DFT results

MgZn2Be3Te6 (#33) by DFT-HSE06 -> calculated band gap 2.91 eV
CuAu2TaS4 (#111) by DFT-HSE06 -> calculated band gap 1.58 eV
Mg3In2AlP3Se2S (#26) by DFT-HSE06 -> calculated band gap 2.55 eV
KMo6Se2S10 (P-1) by DFT-r2SCAN -> calculated band gap 0.00 eV
Sr4As2S (#122) by DFT-r2SCAN -> calculated band gap 1.90 eV
PbPr2PdO7 (#74) by DFT-r2SCAN (remark: 4f levels left out) -> calculated band gap 0.88 eV
Tl3Ta3O10 (#141) by DFT-HSE06 -> calculated band gap 1.01 eV
Ca2AlSbO6 (P21/c) by r2SCAN+rVV10 -> calculated band gap 4.20 eV
Li2SnO3 (Immm) by DFT-r2SCAN -> calculated band gap 3.29 eV
Sr5Bi3O (I4/mcm) by r2SCAN+rVV10 -> calculated band gap 0.10 eV
manganese sesquioxide (#15) by DFT-HSE06 -> calculated band gap 2.68 eV [measured: Mn2O3 (ζ, perovskite, P-1): band gap 0.45 eV (direct)]
vanadium(V) oxide (#59) by DFT-HSE06 -> calculated band gap 3.73 eV [measured: optical gap 2.35 eV (layered bulk V2O5, optical measurement from earlier literature)]
TiTa2CN2 (#186) by DFT-r2SCAN -> calculated band gap 0.00 eV
ScCo2Si (Cmcm) by DFT-r2SCAN -> calculated band gap 0.00 eV
Mo19FeSi40 (C222) by DFT-HSE06 -> calculated band gap 0.00 eV
ordered In0.75Ga0.25P (#121) by DFT-HSE06 -> calculated band gap 1.61 eV [measured: In0.75Ga0.25P (P63mc): band gap 1.6 eV (nanostructure, 10 K, photoluminescence assigned to band-to-band emission)]
MgAl2GeSb4 (#121) by G0W0 with spin-orbit coupling -> calculated band gap 1.08 eV
Sr2LaV2O7 (Cmcm) by DFT-r2SCAN -> calculated band gap 0.36 eV
SrNdAlGeO6 (#11) by DFT-HSE06 (remark: 4f levels left out) -> calculated band gap 5.42 eV
KAg2SbS4 (#121) by DD-RSH-CAM with spin-orbit coupling -> calculated band gap 1.86 eV
MgZn2As2 (#164) by DFT-HSE06 -> calculated band gap 0.70 eV
Sc2Al2Si11C11O6 (P3m1) by DD-r2SCANH -> calculated band gap 3.03 eV
PbZr2O6 (#7) by DFT-r2SCAN -> calculated band gap 1.42 eV
Sr2TeF2 (#139) by DFT-HSE06 -> calculated band gap 3.12 eV